DFT results

When Ag5CuSn2 (Pm) ((001) in-plane biaxial strain of +0.8%) is calculated with r2SCAN, the cell volume per atom is 18.2 Å³/atom.
We ran MACE-MPA-0 (machine-learned potential) on Mn3FeGe4 (R3) (2 GPa) and found that its cell volume per atom is 13.1 Å³/atom.
We ran PBEsol on SnSi11 (P3m1) and found that its cell volume per atom is 21.0 Å³/atom.
We ran LDA on K2SnBr6 (Fm-3m) (2 GPa) and found that its cell volume per atom is 27.8 Å³/atom.
We ran SevenNet-l3i5 (machine-learned potential) on Na3Sb (Pmm2) (uniaxially strained by +1.6% along [010]) and found that its cell volume per atom is 28.7 Å³/atom. In the lab, unstrained Na3Sb (P63/mmc) shows a volume of 29.48 Å³/atom (diffraction).
We ran SevenNet-l3i5 (machine-learned potential) on Mn2SiO4 (Fd-3m) (remark: not the ground state) and found that its cell volume per atom is 11.0 Å³/atom. In experiments on Mn2SiO4 (Pnma), the volume is 11.61 Å³/atom (diffraction).
We ran PBEsol on PdCuAuSn (Pmm2) (-3.6% biaxial strain in the (100) plane) and found that its cell volume per atom is 15.6 Å³/atom.
When ilmenite-type ZnTiO3 (R-3) is calculated with r2SCAN, the cell volume per atom is 10.3 Å³/atom.
When Ga3AlP2As2 (Cm) (-0.75% uniaxial strain along [001]) is calculated with PBE+D3(BJ), the cell volume per atom is 21.7 Å³/atom.
When La2NiZnS6 (R-3) is calculated with PET-OMAD-S (machine-learned potential), the cell volume per atom is 19.1 Å³/atom.
We ran optB88-vdW on alpha-PbO2 (Pbcn) and found that its cell volume per atom is 14.2 Å³/atom. As measured, it has a volume of 13.49 Å³/atom (diffraction).
When GeSSe (P3m1) is calculated with PBE+D3(BJ), the cell volume per atom is 20.8 Å³/atom.